First-principles data

K3B6O10Cl (space group R3m) by r²SCAN -> calculated widest gap near the Fermi level 6.104 eV, calculated gap between filled and empty levels 6.104 eV
ordered Sn0.5Ge0.5Se, Br-for-Se substitution (Br_Se) (next to 2 Ge and 1 Sn) in a sheet, site fraction 1/16 by LDA -> calculated widest gap near the Fermi level 0.278 eV, calculated gap between filled and empty levels 0.000 eV
MgScNO (space group P4/mmm), neutral O vacancy, 32-atom cell by HSE06 (remark: doubtful) -> calculated widest gap near the Fermi level 0.909 eV
Ra2CaSeO6 (space group Fm-3m), neutral missing Ra atom (v_Ra), supercell of 40 atoms by LAK -> calculated widest gap near the Fermi level 2.865 eV, calculated gap between filled and empty levels 0.000 eV
Ga5AlN5P (space group Cm), C-for-N substitution (C_N) (site 4 of 5), 20% C doping by HSE06 (remark: doubtful) -> calculated widest gap near the Fermi level 0.579 eV
magnesium aluminium oxide (MgAl2O4) (space group Cmcm), Ti-for-Al substitution (Ti_Al), site fraction 1/12 by LDA (remark: doubtful) -> calculated widest gap near the Fermi level 3.450 eV
Ga2Al5P4As3 (space group P1) by PBEsol+D3(BJ) -> calculated widest gap near the Fermi level 1.311 eV, calculated gap between filled and empty levels 1.311 eV
tetragonal barium tungsten oxide, Cd-for-W substitution (Cd_W), site fraction 1/8 by optB86b-vdW -> calculated widest gap near the Fermi level 3.665 eV, calculated gap between filled and empty levels 0.396 eV
TlSbSe2 (space group P1) by HSE06 -> calculated widest gap near the Fermi level 0.801 eV, calculated gap between filled and empty levels 0.801 eV; vs expt.: TlSbSe2 (monoclinic, P21): band gap = 0.82 eV (single crystal)
hilgardite-1A (Ca2H2B5O10Cl), neutral missing O atom (v_O) (site 5 of 10), supercell of 40 atoms by RS-DDH -> calculated widest gap near the Fermi level 7.187 eV, calculated gap between filled and empty levels 7.187 eV
CdHg3S2Te2 (space group Amm2) by HSE06 -> calculated widest gap near the Fermi level 0.205 eV, calculated gap between filled and empty levels 0.205 eV
In2Ga2P3As (space group Fmm2) by PBE0 -> calculated widest gap near the Fermi level 2.060 eV, calculated gap between filled and empty levels 2.060 eV
RhSi3As2 (space group P1), Fe-for-Rh substitution (Fe_Rh) (site 2 of 2), site fraction 1/6 by GW (G0W0@r²SCAN) -> calculated widest gap near the Fermi level 0.732 eV, calculated gap between filled and empty levels 0.732 eV
B4PAsSb2 (space group R3m) by LDA -> calculated widest gap near the Fermi level 0.532 eV, calculated gap between filled and empty levels 0.532 eV
fergusonite YNbO4 (space group C2/c), Au substituting for Nb, 1 in 8 by r²SCAN -> calculated widest gap near the Fermi level 1.890 eV, calculated gap between filled and empty levels 1.890 eV; vs expt.: undoped YNbO4 (C2/c): band gap = 4.4 eV (transmittance)
orthorhombic silicon(IV) sulfide (space group Ibam) by LMBJ -> calculated widest gap near the Fermi level 3.824 eV, calculated gap between filled and empty levels 3.824 eV
cubic Rb2HgC4N4 by HSE06 -> calculated widest gap near the Fermi level 7.372 eV, calculated gap between filled and empty levels 7.372 eV
Hf2PtS3Se3, ultrathin sheet by optB86b-vdW -> calculated widest gap near the Fermi level 0.924 eV, calculated gap between filled and empty levels 0.924 eV
copper(II) metasilicate (CuSiO3) (space group Pmma), Au-for-Cu substitution (Au_Cu), site fraction 1/6 by r²SCAN+rVV10 (remark: not the ground state) -> calculated widest gap near the Fermi level 1.105 eV, calculated gap between filled and empty levels 0.551 eV; vs expt.: undoped CuSiO3 (dehydrated dioptase, R-3): band gap = 3.52 eV (powder, 300 K, UV-VIS reflectance)
Al3BP3Sb (space group Amm2), Te substituting for Sb, 1 in 4 by HSE06 -> calculated widest gap near the Fermi level 1.278 eV, calculated gap between filled and empty levels 0.000 eV
ordered Hf0.5Ti0.5GeO4 (space group Pm), S-for-O substitution (S_O) (site 1 of 8), 12.5% S doping by HISS+SOC -> calculated widest gap near the Fermi level 2.504 eV, calculated gap between filled and empty levels 2.504 eV
Pb6STe5 (space group P-1), Na-for-Pb substitution (Na_Pb) (next to 1 S and 5 Te), site fraction 1/12 by r²SCAN -> calculated widest gap near the Fermi level 1.064 eV, calculated gap between filled and empty levels 0.000 eV
Pb6SSeTe4 (space group P1), Sn substituting for Pb (next to 2 S and 4 Te), 1 in 18 by r²SCAN -> calculated widest gap near the Fermi level 0.902 eV, calculated gap between filled and empty levels 0.902 eV
MgV2O2F8, sheet by HSE03 -> calculated widest gap near the Fermi level 5.190 eV, calculated gap between filled and empty levels 5.190 eV
BeGePAs (space group Cc), neutral Be on the Ge site (Be_Ge), supercell of 40 atoms by r²SCAN -> calculated widest gap near the Fermi level 0.908 eV, calculated gap between filled and empty levels 0.000 eV
tungsten(IV) selenide (WSe2), ultrathin sheet by LDA -> calculated widest gap near the Fermi level 1.521 eV, calculated gap between filled and empty levels 1.521 eV
In5Al2Sb7 (space group P1), neutral Sb-on-In antisite (site 2 of 3), 42-atom cell by PBE0 (remark: doubtful) -> calculated widest gap near the Fermi level 1.042 eV
YCu2BiO2Se2 (space group P4mm) by HSE06 -> calculated widest gap near the Fermi level 1.393 eV, calculated gap between filled and empty levels 1.393 eV
SrH12O6Cl2 (space group P321) by r²SCAN -> calculated widest gap near the Fermi level 5.554 eV, calculated gap between filled and empty levels 5.554 eV
AgCoF4 (space group Cmmm) by r²SCANh (remark: not the ground state) -> calculated widest gap near the Fermi level 1.245 eV, calculated gap between filled and empty levels 1.245 eV, largest spin moment on one atom 3.234 μB
ordered Mg0.75Zn0.25O (space group C2/c) by HSE06 -> calculated widest gap near the Fermi level 5.144 eV, calculated gap between filled and empty levels 5.144 eV
wolframite-type gallium orthotantalate, Zr-for-Ga substitution (Zr_Ga), site fraction 1/4 by r²SCAN+rVV10 -> calculated widest gap near the Fermi level 3.816 eV, calculated gap between filled and empty levels 0.000 eV; vs expt.: undoped GaTaO4 (P2/c): band gap = 4.61 eV (powder, diffuse reflectance)